Benchmark for BaYb6Si7O24 (P21/m)

Volume. Calculations give 12.94 Å³/atom with r²SCAN. Experiment gives 12.92 Å³/atom (diffraction).